{"formula": "monoclinic ScAlO3", "sg": "C2/m", "case": "-1% strain applied along the [010] axis", "xc": "PBE", "volume [A^3/atom]": 10.6, "lab value": "unstrained ScAlO3 (Pnma): volume = 9.30 Å³/atom (293 K, diffraction)"}
{"formula": "tetragonal CuGeO2", "sg": "P4/nmm", "xc": "rev-vdW-DF2", "E_f [eV atom⁻¹]": -0.88}
{"formula": "ZnNi2O4 spinel", "case": "(111)-plane biaxial strain: +3.6%", "xc": "PBEsol", "total magnetic moment per atom [μ_B/atom]": 0.29}
{"formula": "tetragonal SnMgO2", "sg": "P4mm", "xc": "PBE+D3(BJ)", "E_f [eV atom⁻¹]": -1.78}
{"formula": "tetragonal WGa3", "sg": "I4/mmm", "xc": "PBEsol", "DOS near EF (about ±0.2 eV) [states/eV per atom]": 0.727, "average band velocity magnitude at EF [10⁵ m/s]": 3.525}
{"formula": "trigonal Sc5GaN6", "sg": "P-3m1", "xc": "PBEsol", "single-crystal elastic constant C33 [GPa]": 436.2, "single-crystal elastic constant C44 [GPa]": 121.8, "Voigt-Reuss-Hill Poisson ratio ν_VRH": 0.235, "longitudinal sound speed in the polycrystalline material [km/s]": 9.093, "transverse wave speed cT in a polycrystalline solid [km/s]": 5.352, "Debye temperature ΘD from the average sound velocity [K]": 797.7}
{"formula": "orthorhombic MoAg", "sg": "Cmmm", "case": "(010)-plane biaxial strain: +1.2%", "xc": "PW91", "remark": "doubtful: it relaxed to a cell whose proportions differ from the given one's by over 8%", "volume [A^3/atom]": 16.6}
{"formula": "rhombohedral Pb2Cd2SnS5", "sg": "R3m", "xc": "HSEsol", "calculated electronic band gap [eV]": 0.94}
{"formula": "trigonal Al2NP", "sg": "P3m1", "case": "(0001)-plane biaxial strain: +2%", "xc": "PBEsol", "unit-cell edge length a [Å]": 3.529, "c [Å]": 5.706, "density ρ [g/cm^3]": 2.670, "mean nearest-neighbor separation [Å]": 2.037, "shortest P–X distance (X in the first shell) [Å]": 2.264, "longest P–neighbour distance in the first coordination sphere [Å]": 2.365}
{"formula": "trigonal ordered In0.75Ga0.25Se0.5S0.5", "sg": "P3m1", "case": "(0001)-plane biaxial strain: -1.5%", "xc": "HSE06@PBE", "calculated electronic band gap [eV]": 1.55}
{"formula": "proustite (Ag3AsS3)", "xc": "vdW-DF-cx", "calculated electronic band gap [eV]": 0.72, "lab value": "optical gap = 2.01 eV (with the transitions taken as indirect, at an unstated temperature, from a Tauc plot)"}
{"formula": "B1 CsBr", "xc": "PBEsol", "density ρ [g/cm^3]": 3.808, "mean nearest-neighbor separation [Å]": 3.593, "unit-cell edge length a [Å]": 7.187, "mean Br-site bond distance (CN = 6) [Å]": 3.593, "lab value": "a = 7.23 Å (β, rock-salt); CsBr (phase not stated): density = 4.44 g/cm³ (cubic)"}